{"compound": "Co12HfSi8Ti", "space_group": "P-6m2", "method": "PET-OMat-S (machine-learned potential)", "volume [Å³/atom]": 11.8}
{"compound": "Ge2PrPt2Sc", "space_group": "C2/m", "method": "MACE-MPA-0 (machine-learned potential)", "volume [Å³/atom]": 20.0}
{"compound": "LiNbSe3", "space_group": "R-3", "method": "MACE-MPA-0 (machine-learned potential)", "volume [Å³/atom]": 22.6}
{"compound": "TiNbMoAl", "space_group": "P4mm", "method": "r2SCAN meta-GGA", "volume [Å³/atom]": 16.4}
{"compound": "O3Sn2", "space_group": "C2/m", "method": "DFT-LDA", "volume [Å³/atom]": 14.7}
{"compound": "AuNiY", "space_group": "P2_1/c", "method": "r2SCAN meta-GGA", "volume [Å³/atom]": 18.6}
{"compound": "Al5CoNb", "space_group": "P4/mmm", "method": "PET-OMat-S (machine-learned potential)", "volume [Å³/atom]": 15.5}
{"compound": "Ba2In2O5", "space_group": "C2/m", "observed": "Ba2In2O5 (Ima2): volume 16.97 Å³/atom (diffraction)", "method": "r2SCAN meta-GGA", "volume [Å³/atom]": 17.2}
{"compound": "HfRhCuZn", "space_group": "F222", "method": "r2SCAN meta-GGA", "volume [Å³/atom]": 14.8}
{"compound": "LiNbO3-type O3SnZn", "method": "DFT (PBEsol)", "volume [Å³/atom]": 11.3}
{"compound": "Ag4BiSb3O4S4", "space_group": "I4mm", "method": "HSE06+D3", "volume [Å³/atom]": 16.7}
{"compound": "Hf6GaBi2", "space_group": "P-62m", "method": "r2SCAN meta-GGA", "volume [Å³/atom]": 21.9}
{"compound": "Ba2CdP2", "space_group": "Cmc2_1", "method": "DFT (PBEsol)", "volume [Å³/atom]": 29.5}
{"compound": "BaPRu", "space_group": "P4/nmm", "method": "r2SCAN meta-GGA", "volume [Å³/atom]": 27.4}
{"compound": "GaH6K2Na", "space_group": "Fm-3m", "method": "r2SCAN+D3(BJ)", "volume [Å³/atom]": 12.7}
{"compound": "Cs2F6RbSc", "space_group": "Fm-3m", "method": "DFT (PBEsol)", "volume [Å³/atom]": 20.3}
{"compound": "Br2CdI4InRb", "space_group": "C2", "method": "DFT (PBEsol)", "volume [Å³/atom]": 41.3}
{"compound": "TaPt2", "space_group": "I4/mmm", "observed": "TaPt2 (Cmcm): volume 15.90 Å³/atom (diffraction)", "method": "DFT-LDA", "volume [Å³/atom]": 15.6}
{"compound": "beta-Po", "observed": "volume 36.61 Å³/atom (diffraction)", "method": "r2SCAN meta-GGA", "remark": "doubtful", "volume [Å³/atom]": 37.1}
{"compound": "FePt4", "space_group": "I4/m", "method": "r2SCAN+rVV10", "volume [Å³/atom]": 14.7}
{"compound": "BiGeLiTe3", "space_group": "P3m1", "method": "HSE06 hybrid DFT", "volume [Å³/atom]": 28.6}
{"compound": "Ag4MgNi4", "space_group": "I4/mmm", "method": "EAM (force field)", "volume [Å³/atom]": 15.4}
{"compound": "Mo2Zr3", "space_group": "I4/mmm", "method": "r2SCAN meta-GGA", "volume [Å³/atom]": 19.7}
{"compound": "Al2As3In2N", "space_group": "Pmm2", "method": "PET-OMat-S (machine-learned potential)", "volume [Å³/atom]": 22.3}
{"compound": "Br4I2Rb2Te", "space_group": "C2/m", "method": "HSE06 hybrid DFT", "volume [Å³/atom]": 40.8}
{"compound": "Sc2Se4Zn", "space_group": "Fd-3m", "method": "r2SCAN meta-GGA", "volume [Å³/atom]": 23.8}
{"compound": "ClGeI3Rb2", "space_group": "Immm", "method": "r2SCAN meta-GGA", "volume [Å³/atom]": 40.8}
{"compound": "YAlCO", "space_group": "R-3m", "method": "r2SCAN meta-GGA", "volume [Å³/atom]": 13.4}
{"compound": "AsBiTe3", "space_group": "P2_1/m", "method": "DFT (PBEsol)", "volume [Å³/atom]": 31.9}
{"compound": "CGeSi4Sn2", "space_group": "Cm", "method": "DFT (PBEsol)", "volume [Å³/atom]": 20.5}
{"compound": "O2PtRh", "space_group": "R-3m", "method": "DFT (PBEsol)", "volume [Å³/atom]": 11.7}
{"compound": "AlSbTeZn", "space_group": "Cm", "method": "HSE06 hybrid DFT", "volume [Å³/atom]": 29.2}